Calculated properties

r2SCAN predicts that zircon-type HoVO₄ has a static dielectric constant of 11.1. In experiments on HoVO4 (I41/amd), the static permittivity is 13.3 (polycrystal, microwave dielectric measurement).
r2SCAN gives InZr3N2 (P63/mmc) a plasma energy of 2.7 eV, a root mean square Fermi speed of 0.29 ×10⁶ m/s, a states of both spins at Fermi level of 0.50 per eV per atom, an electron phonon coupling lambda of 0.69, a transport electron phonon coupling of 0.71 and a phonon energy below which half of the transport coupling lies of 22 meV.
r2SCAN gives MnC₄N₆ (P4₂/mnm) a mean on site force constant (Mn) of 116 N/m, a mean on site force constant (C) of 942 N/m and a mean on site force constant (N) of 628 N/m.
r2SCAN+U gives bismuth nickel oxide (BiNiO₃) (R3) a volume of 12.3 Å³ per atom.
r2SCAN+rVV10 predicts that alpha-TiNBr (Pmmn) (at 300 K) has a cubic forces at classical thermal displacements percent of harmonic of 14, a four phonon percent of heat carrying phonons scattering of 10 and a tunnelling percent of conductivity of 2.
r2SCAN predicts that Li3AuS2 (Ibam) has a mean on site force constant (Li) of 38 N/m, a mean on site force constant (Au) of 121 N/m and a mean on site force constant (S) of 119 N/m.
r2SCAN gives ZrCuSiAs-type LaMnAsO (P4/nmm) a highest phonon frequency of 523 cm-1, a highest longitudinal phonon frequency at gamma of 516 cm-1, a mean phonon frequency of 206 cm-1, a Debye temperature of the mean phonon frequency of 395 K, a widest phonon gap of 20 cm-1 and a zero point energy of 38.3 meV/atom.
r2SCAN predicts that Y3AgSiS7 (P63) has a rms displacement along one axis at 298 K (Ag) of 0.107 Å, a rms displacement along one axis at 298 K (Y) of 0.091 Å, a rms displacement along one axis at 298 K (Si) of 0.081 Å and a rms displacement along one axis at 298 K (S) of 0.089 Å.
PBEsol with spin–orbit coupling gives tungsten nitride (WN) (Pm3̄m) a plasma energy of 5.5 eV, a root mean square Fermi speed of 0.64 ×10⁶ m/s, a coupling weighted logarithmic mean phonon energy of 22 meV, a coupling weighted root mean square phonon energy of 34 meV, a lambda times mean square phonon energy of 620 meV² and a phonon energy below which half of lambda lies of 18 meV.
r2SCAN+rVV10 predicts that strontium magnesium bismuth antimonide (SrMg₂BiSb) (P3m1) has a rms displacement along one axis at 0 K (Sr) of 0.046 Å, a rms displacement along one axis at 0 K (Mg) of 0.061 Å, a rms displacement along one axis at 0 K (Bi) of 0.036 Å and a rms displacement along one axis at 0 K (Sb) of 0.040 Å.
r2SCAN gives the Cu(2p) photoemission peak of kesterite Cu₂ZnSnS₄ (reference: copper, in space group 225) a binding energy from the valence band top of 932.27 eV, a binding energy shift of -0.43 eV, an initial state part of the shift of -1.34 eV and a screening part of the shift of 0.91 eV.
r2SCAN+rVV10 predicts that bismuth selenide (BiSe₂) (C2/m) (at 300 K) has a lattice thermal conductivity within one 100 nm grain (a) of 0.79 W/(m K), a lattice thermal conductivity within one 100 nm grain (b) of 1.7 W/(m K) and a lattice thermal conductivity within one 100 nm grain (c) of 0.89 W/(m K).
r2SCAN+rVV10 and r2SCAN predicts that magnesium zinc telluride (MgZn₂Te₃) (Cc) (remark: signs depend on the cell's orientation) has a piezoelectric strain coefficient (d11) of 0.5 pC/N, a piezoelectric strain coefficient (d12) of -0.5 pC/N, a piezoelectric strain coefficient (d13) of 0.0 pC/N, a piezoelectric strain coefficient (d15) of 0.0 pC/N, a piezoelectric strain coefficient (d24) of 0.3 pC/N and a piezoelectric strain coefficient (d26) of -0.6 pC/N.
r2SCAN+U gives sodium vanadium fluoride (NaVF₄) (P2₁/c) (at 300 K) a frequency below which heat is carried in 100 nm grains (50%) of 68 cm-1 and a frequency below which heat is carried in 100 nm grains (90%) of 388 cm-1.
r2SCAN with spin–orbit coupling predicts that free holes in AgCO₂ (P2₁/c) has a highest power factor over relaxation time (300 K) of 29 ×10¹⁰ W/(m K² s), a highest power factor over relaxation time (600 K) of 39 ×10¹⁰ W/(m K² s) and a highest power factor over relaxation time (900 K) of 39 ×10¹⁰ W/(m K² s).
r2SCAN+rVV10 and r2SCAN predicts that Ba₄Sb₂O (I4mm) has a mean longitudinal polar phonon of 21 meV.